Computed values

We ran HSE06 on a magnesium substitutional on lanthanum in triclinic Ba₂LaRuO₆ (space group P1̄, no. 2) (1 in every 4 substituted) (remark: not the ground state) and found that its calculated widest gap near the Fermi level is 1.424 eV, its calculated gap between filled and empty levels is 0.000 eV and its net spin moment of the cell is 11 μB.
When tetragonal Al₆As₅Sb (space group P4̄m2, no. 115) is calculated with LDA, the calculated widest gap near the Fermi level is 1.176 eV and the calculated gap between filled and empty levels is 1.176 eV.
When a neutral missing hydrogen atom (site 2 of 2) in trigonal NaAcFeH₆ (space group P3m1, no. 156) (periodic cell with 27 atoms) is calculated with PBEsol, the calculated widest gap near the Fermi level is 0.299 eV and the calculated gap between filled and empty levels is 0.299 eV.
When a phosphorus substitutional on arsenic in SC16 gallium arsenide (1 in every 16 substituted) is calculated with r²SCAN50, the calculated widest gap near the Fermi level is 1.911 eV and the calculated gap between filled and empty levels is 1.911 eV. In the lab, undoped GaAs (cubic, F-43m) shows a band gap of 1.4 eV (298 K).
When a neutral missing gallium atom (site 2 of 2) in monoclinic MgGa₂SnN₄ (space group Pm, no. 6) (periodic cell with 32 atoms) is calculated with DD-RSH-CAM, the calculated widest gap near the Fermi level is 2.423 eV, the calculated gap between filled and empty levels is 2.423 eV, the net spin moment of the cell is 3 μB and the largest spin moment on one atom is 0.734 μB.
We ran HSE06 on a cadmium substitutional on gallium (site 2 of 2) in tetragonal In₂Ga₃AlAs₆ (space group P4̄m2, no. 115) (1 in every 6 substituted) and found that its calculated widest gap near the Fermi level is 0.782 eV and its calculated gap between filled and empty levels is 0.000 eV.
When a lead substitutional on thallium (site 1 of 2) in tetragonal Tl₆SBr₄ (space group P4/mnc, no. 128) (1 in every 24 substituted) is calculated with PBEsol, the calculated widest gap near the Fermi level is 1.382 eV and the calculated gap between filled and empty levels is 0.000 eV.
When a neutral missing phosphorus atom (site 3 of 5) in monoclinic In₄Ga₂P₅As (space group Cm, no. 8) (periodic cell with 36 atoms) is calculated with HSE06, the calculated widest gap near the Fermi level is 0.445 eV and the calculated gap between filled and empty levels is 0.000 eV.
We ran HSE06 on monoclinic ordered Ga₀.₅Al₀.₅P₀.₈₇₅As₀.₁₂₅ (space group Cm, no. 8) and found that its calculated widest gap near the Fermi level is 2.151 eV and its calculated gap between filled and empty levels is 2.151 eV.
When a tellurium substitutional on sulfur (site 4 of 4) in monoclinic AgS₂ (space group Cc, no. 9) (1 in every 24 substituted) is calculated with r2SCAN, the calculated widest gap near the Fermi level is 1.299 eV and the calculated gap between filled and empty levels is 1.299 eV.
When a sulfur substitutional on oxygen (site 2 of 8) in monoclinic ordered Sr₀.₇₅Ca₀.₂₅HfO₃ (space group Pm, no. 6) (1 in every 24 substituted) is calculated with HSE06, the calculated widest gap near the Fermi level is 5.251 eV and the calculated gap between filled and empty levels is 5.251 eV.
When a neutral missing hydrogen atom in tetragonal H₄NI (space group P4/nmm, no. 129) (periodic cell with 48 atoms) is calculated with r2SCAN, the calculated widest gap near the Fermi level is 3.003 eV and the calculated gap between filled and empty levels is 1.140 eV.
When tetragonal barium titanate (space group P4mm, no. 99) is calculated with DD-r²SCANH, the calculated widest gap near the Fermi level is 3.562 eV and the calculated gap between filled and empty levels is 3.562 eV. Measurements on BaTiO3 (P4mm) find a band gap of 3.1 eV (bulk).
We ran HSE06 on a neutral missing gallium atom (site 2 of 4) in triclinic InGa₄BP₆ (space group P1, no. 1) (periodic cell with 24 atoms) and found that its calculated widest gap near the Fermi level is 0.993 eV and its calculated gap between filled and empty levels is 0.000 eV.
We ran r2SCAN on a lutetium substitutional on niobium in zeta-niobium pentoxide (1 in every 8 substituted) and found that its calculated widest gap near the Fermi level is 1.956 eV and its calculated gap between filled and empty levels is 0.024 eV. Experiment gives undoped Nb2O5 (phase not stated) a band gap of 3.4 eV (approximate).
We ran HSE06 on a neutral missing oxygen atom (site 5 of 7) in rhombohedral MgZn₆O₇ (space group R3m, no. 160) (periodic cell with 42 atoms) and found that its calculated widest gap near the Fermi level is 2.143 eV and its calculated gap between filled and empty levels is 2.143 eV.
When Sr3ZnPtO6 (space group R-3c) is calculated with r²SCAN+D3(BJ), the calculated widest gap near the Fermi level is 3.116 eV and the calculated gap between filled and empty levels is 3.116 eV.
When Al3PAsSb (space group P3m1) is calculated with HSE06, the calculated widest gap near the Fermi level is 1.085 eV and the calculated gap between filled and empty levels is 1.085 eV.
When tetragonal AgCuZnSnTe₄ (space group I4̄, no. 82) is calculated with HSE06 (remark: doubtful), the calculated widest gap near the Fermi level is 0.520 eV.
When NaIBr2 (space group P63/mmc) is calculated with EV93, the calculated widest gap near the Fermi level is 1.492 eV and the calculated gap between filled and empty levels is 1.492 eV.
When a selenium substitutional on tellurium (site 6 of 6) in monoclinic BiIn₂SbTe₆ (space group Cm, no. 8) (1 in every 18 substituted) is calculated with r²SCANh, the calculated widest gap near the Fermi level is 0.461 eV and the calculated gap between filled and empty levels is 0.461 eV.
When hexagonal ordered Mg₀.₅Zn₀.₅O (space group P6₃mc, no. 186) is calculated with HSE06, the calculated widest gap near the Fermi level is 3.444 eV and the calculated gap between filled and empty levels is 3.444 eV. Measurements on Mg0.5Zn0.5O (alloy, P63mc) find a band gap of 4.5 eV (film).
We ran DD-PBE0 on triclinic Cs₂Ag₂ZrS₃Se (space group P1, no. 1) and found that its calculated widest gap near the Fermi level is 3.552 eV and its calculated gap between filled and empty levels is 3.552 eV.
We ran HISS on a neutral missing scandium atom (10-fold site) in rhombohedral Sc₇NiI₁₂ (space group R3̄, no. 148) (periodic cell with 40 atoms) (remark: doubtful) and found that its calculated widest gap near the Fermi level is 1.184 eV.
We ran PBEsol on a neutral missing gallium atom (site 1 of 2) in tetragonal Mg₃Ga₂Si₃N₈ (space group P4̄, no. 81) (periodic cell with 32 atoms) and found that its calculated widest gap near the Fermi level is 1.835 eV and its calculated gap between filled and empty levels is 0.267 eV.
We ran HSE12 on Cd3HgZn4S8 (space group Pm) and found that its calculated widest gap near the Fermi level is 2.377 eV and its calculated gap between filled and empty levels is 2.377 eV.
When neutral antisite arsenic on the gallium sublattice (site 4 of 6) in trigonal Ga₃P₂As (space group P3m1, no. 156) (periodic cell with 48 atoms) is calculated with DD-RSH-CAM, the calculated widest gap near the Fermi level is 0.650 eV and the calculated gap between filled and empty levels is 0.650 eV.
When a neutral missing selenium atom (site 2 of 5) in triclinic Sb₂SnSe₅ (space group P1, no. 1) (periodic cell with 32 atoms) is calculated with HISS+SOC, the calculated widest gap near the Fermi level is 2.177 eV and the calculated gap between filled and empty levels is 2.177 eV.
We ran DD-RSH-CAM on zircon gadolinium vanadate and found that its calculated widest gap near the Fermi level is 5.848 eV, its calculated gap between filled and empty levels is 5.848 eV and its largest spin moment on one atom is 6.989 μB.
When a cesium substitutional on barium in rhombohedral Ba₃W₂O₉ (space group R3̄c, no. 167) (1 in every 6 substituted) is calculated with HSE06, the calculated widest gap near the Fermi level is 3.126 eV, the calculated gap between filled and empty levels is 2.133 eV, the net spin moment of the cell is 1 μB and the largest spin moment on one atom is 0.793 μB.
We ran r2SCAN on a tin substitutional on aluminum in tetragonal YAlN₂ (space group P4̄m2, no. 115) (1 in every 8 substituted) and found that its calculated widest gap near the Fermi level is 0.789 eV and its calculated gap between filled and empty levels is 0.000 eV.
When a boron substitutional on zinc (site 2 of 4) in triclinic Hg₃Zn₄Te₇ (space group P1, no. 1) (1 in every 8 substituted) is calculated with HSE06, the calculated widest gap near the Fermi level is 0.705 eV and the calculated gap between filled and empty levels is 0.000 eV.